{"formula": "Au3CuAg2", "sg": "C2/m, #12", "case": "uniaxial [010] strain of +3%", "xc": "rev-vdW-DF2", "calculated VBM–CBM gap [eV]": 0.00}
{"formula": "Pb2Sn2TeSSe2", "sg": "Pm", "xc": "PET-OMAD-S (machine-learned potential)", "Hill shear modulus [GPa]": 18.00, "E_Hill [GPa]": 46.65, "maximum phonon frequency at Γ (simulation cell) [cm-1]": 170.1, "energy relative to the composition-weighted average of PbSnSSe and PbSnTeSe in their P21/m forms [meV per atom]": 19.06, "Poisson's ratio ν_H in the Hill approximation": 0.296, "longitudinal wave speed c_L in a polycrystal [km s⁻¹]": 2.957}
{"formula": "Si2CN4", "sg": "Aea2", "case": "+1.5% shear strain between [001] and [100]", "xc": "r2SCAN+D3(BJ)-ATM", "remark": "without LO-TO splitting", "top zone-centre optical mode [cm-1]": 2339}
{"formula": "K2NiF4-type Ba2SnO4", "case": "uniaxial [110] strain of +2%", "xc": "HSE06+BSE", "refractive index at 589 nm including excitonic effects": 2.141}
{"formula": "BeHg2TeSe2", "sg": "Cmc2_1, #36", "xc": "HSE06 hybrid DFT", "mass per unit volume [g/cm^3]": 7.296, "average nearest-neighbour interatomic distance [Å]": 2.408, "lattice constant a [Å]": 12.43, "unit-cell parameter b [Å]": 7.333, "cell length c [Å]": 6.951, "mean nearest-neighbour (NN) separation for tellurium [Å]": 2.466}
{"formula": "cubic TiF3", "xc": "MS1", "calculated VBM–CBM gap [eV]": 0.00}
{"formula": "Ti2TaGe3", "sg": "Pmmm, #47", "xc": "HSE12s", "cell volume per atom [Å³ per atom]": 15.9}
{"formula": "Hf2PdAu3", "sg": "P4mm, #99", "xc": "HSE06 hybrid DFT", "cell volume per atom [Å³ per atom]": 18.0}
{"formula": "Ti2TaSi2", "sg": "P4/mbm, #127", "xc": "AM05", "cell volume per atom [Å³ per atom]": 15.0}
{"formula": "SrCaCu2Si2", "sg": "P4mm", "xc": "HSE06 hybrid DFT", "second-order elastic constant C33 [GPa]": 66.96, "second-order elastic constant C44 [GPa]": 35.68, "Poisson's ratio ν_H in the Hill approximation": 0.226, "longitudinal wave speed c_L in a polycrystal [km s⁻¹]": 4.963, "aggregate shear-wave velocity V_S [km s⁻¹]": 2.952, "Debye temperature from elastic constants [K]": 353.9}
{"formula": "CrB-type NiB", "xc": "DFT-LDA", "formation energy from the elements [eV/atom]": -0.30, "lab value": "formation enthalpy -46 kJ/mol (quoted from thermochemical reference data)"}
{"formula": "In2Al2PSb3", "sg": "R3m, #160", "case": "biaxially strained by -3% in the (0001) plane", "xc": "PET-OMat-S (machine-learned potential)", "cell volume per atom [Å³ per atom]": 29.4}